Benchmark for Cs3GeF7 (P4/mbm)

Lattice constant c: expt.: 6.253 Å (diffraction) | calculated: r2SCAN 6.257 Å; HSE06 6.276 Å
Lattice constant a: expt.: 8.402 Å (diffraction) | calculated: HSE06 8.517 Å; r2SCAN 8.351 Å
Volume: expt.: 20.06 Å³/atom (diffraction) | calculated: r2SCAN 19.84 Å³/atom